Calculated properties

intermetallic AuAg2In [P3m1] ((11-20) in-plane biaxial strain of -1.2%) was studied in PET-OMat-S (machine-learned potential), where its energy relative to the unstrained cell equals 0.680 meV/atom and its mean in-plane stress, positive in tension equals -0.314 GPa.

Within DFT (PBEsol), Cd3Mg5S8 [P3m1] is found to have a hole mass (harmonic mean over directions) of 0.561 m_e.

Within DFT (PBE), Cd2AsF [P-6m2] is found to have a lowest optical phonon at the zone centre (negative if imaginary) of -33.85 cm⁻¹.

ordered In1.5Ga1.5N2Sb [Cm] was studied in PET-MAD-S 1.6+D3(BJ) (machine-learned potential), where its lowest optical phonon at the zone centre (negative if imaginary) equals 54.88 cm⁻¹.

Measurements on LiLa2RuO6 (P21/c) find a = 5.556, b = 5.598 Å (powder, 300 K, neutron diffraction, on the paper's own axes). Within DFT (PBE), LiLa2RuO6 [P21/c] (+0.75% biaxial strain in the (100) plane) (remark: not the ground state) is found to have a lattice constant a of 5.552 Å, a lattice constant b of 5.820 Å, a lattice constant c of 9.687 Å, a density of 6.278 g/cm³, a mean distance to the nearest neighbour of 2.076 Å and a shortest distance from Ru to its first shell of neighbours of 1.972 Å.

In experiments on MgO (Fm-3m), the volume is 9.44 Å³/atom (diffraction). Within PET-OMat-S (machine-learned potential), MgO (magnesium oxide) is found to have a volume of 9.6 Å³ per atom.

SnCSi2O8 [Immm] was studied in MACE-MPA-0 (machine-learned potential) (remark: without LO-TO splitting), where its top optical phonon equals 931 cm⁻¹.

ordered SrHf0.5Ti0.5O3 [P4/mmm] (-1.5% [100] uniaxial strain) was studied in DFT (PBEsol), where its lattice constant c equals 4.029 Å, its density equals 6.510 g/cm³, its mean distance to the nearest neighbour equals 2.125 Å, its shortest distance from Hf to its first shell of neighbours equals 2.014 Å, its longest distance from Hf to its first shell of neighbours equals 2.038 Å and its mean transverse strain equals 0.399 %.

Experimentally, NiPS3 (C2/m) has an ordered moment of 1.05 μB (monoclinic layered honeycomb, for Ni, quoted from earlier experiment). NiPS3 (nickel phosphorus trisulfide) [C2/m] was studied in rev-vdW-DF2, where its largest spin moment on one atom equals 1.036 μB.

HfTiZr2O8 [P-1] (-1.5% biaxial strain in the (001) plane) was studied in MACE-MPA-0 (machine-learned potential), where its energy relative to the unstrained cell equals 5.630 meV/atom and its mean in-plane stress, positive in tension equals -4.892 GPa.

Within DFT (PBEsol), Si4GeC2Sn [Pm] (+4.5% biaxial strain in the (100) plane) is found to have a density of states within about 0.2 eV of the Fermi level of 0.239 states/eV per atom.

Rb2Fe3GeF12 [C2/m] was studied in PBE+U, where its volume equals 16.6 Å³ per atom.

Within PBE+D3(BJ), the tungsten vanadium sulfide WVS4 [P-3m1] is found to have a net moment of 0.13 μB per atom.

Within RPBE, intermetallic CaMg2Bi2 [P-3m1] is found to have a lowest optical phonon at the zone centre (negative if imaginary) of 57.35 cm⁻¹.

the niobium molybdenum nitride NbMoN2 [P-3m1] (P-3m1-type order, 25% pairs of dissimilar atoms) was studied in DFT (PBE), where its density of states within about 0.4 eV of the Fermi level equals 0.407 states/eV per atom.

Experimentally, TiO2 (TiO2(B)) has a band gap of 3.0 eV (n-type). TiO2 [P42/nmc] was studied in SCAN, where its theoretical band gap equals 2.95 eV.

Within PBE0@PBE, AlSbO4 (aluminum antimonate) [P3221] is found to have a theoretical smallest direct gap of 5.318 eV.

GeSi2N4 [R3m] was studied in PET-MAD-S 1.6 (machine-learned potential), where its volume equals 8.7 Å³ per atom.

AgNbOH3 [P-1] was studied in DFT (PBEsol), where its density of states within about 0.4 eV of the Fermi level equals 0.280 states/eV per atom.

the strontium vanadium ruthenium oxide Sr4V3RuO12 [Im-3m] was studied in PBE+U, where its volume equals 12.0 Å³ per atom.

Within MS2, the potassium silver selenide K5AgSe3 [P-62m] (remark: doubtful: it includes the strain energy of another functional's geometry) is found to have an energy of formation of -0.88 eV per atom.

Within PET-OMAD-S (machine-learned potential), intermetallic SrSnPb2 [P4/mmm] (at 0.5 GPa) is found to have a volume of 29.0 Å³ per atom.

Hf3N4 (hafnium(IV) nitride) [Fd-3m] was studied in DFT (PBE), where its mean electron mass equals 0.28 electron masses.

ordered In0.75Ga0.25P [Amm2] (applied [100]–[010] shear of +1.12%) was studied in MACE-MPA-0 (machine-learned potential), where its lowest optical phonon at the zone centre (negative if imaginary) equals 57.73 cm⁻¹.

Within BLYP, intermetallic CoAg2Al3 [P3m1] (ferromagnetically ordered) is found to have a net moment of 0.17 μB per atom.

Within rev-vdW-DF2, the molybdenum rhenium sulfide MoReS4 [P-6m2] (at 1 GPa) is found to have a lattice constant a of 3.153 Å, a lattice constant c of 12.02 Å, a density of 6.582 g/cm³, a mean distance to the nearest neighbour of 2.406 Å, a shortest distance from Mo to its first shell of neighbours of 2.407 Å and a longest distance from Mo to its first shell of neighbours of 2.407 Å.

Mg3Zn2O5 [C2/m] (-0.8% biaxial strain in the (001) plane) was studied in PBE+D4 (remark: doubtful), where its hole mass (harmonic mean over directions) equals 0.978 m_e.

the yttrium scandium gallium nitride YSc2Ga2N5 [Imm2] was studied in r2SCAN+rVV10+SOC, where its volume equals 11.3 Å³ per atom.

YSc2InN4 [I-4m2] was studied in PET-MAD-S 1.6 (machine-learned potential), where its volume equals 12.6 Å³ per atom.

Within revPBE, B20 cobalt monogermanide [P213] is found to have a volume of 12.7 Å³ per atom.

the platinum palladium titanium silicide Pt2PdTiSi4 [Pm] was studied in PET-OMat-S (machine-learned potential) (remark: without LO-TO splitting), where its top optical phonon equals 383 cm⁻¹.

Si7C [P-43m] (applied [110]–[001] shear of +1.8%) was studied in DFT (PBEsol), where its density of states within about 0.2 eV of the Fermi level equals 0.064 states/eV per atom, its energy relative to the unstrained cell equals 1.494 meV/atom and its shear stress equals 1.534 GPa.